Computed values

We ran PBE+D4 on the (010) surface of Cd2Hg3Se2Te3 in Cm (4.6 Å film) and found that its VBM depth below vacuum is 5.27 eV. Experimentally, Au (Fm-3m) has a mean surface energy of 1.37 J/m² (measurement temperature uncertain). When the (10-10) surface of hcp Au in P63/mmc (5.0 Å film) is calculated with GGA-PBE, the specific surface energy is 0.60 J/m². We ran PBEsol+D3(BJ) on a neutral vacancy on the O sublattice (next to 1 Al, 2 Ga and 1 Zn) in rhombohedral Zn2Ga3AlO8 in No. 166 (28-atom host supercell, chemical potentials taken from the elemental phases) (remark: doubtful: it includes the strain energy of another functional's geometry) and found that its defect formation energy is 5.53 eV. In experiments on TaSe2 (P63/mmc), the work function is 5.5 eV (film, 4 layers, in-situ ultraviolet photoemission). We ran LDA on a sheet of TaSe2 in P63/mmc (5 layers) and found that its electron work function is 5.71 eV.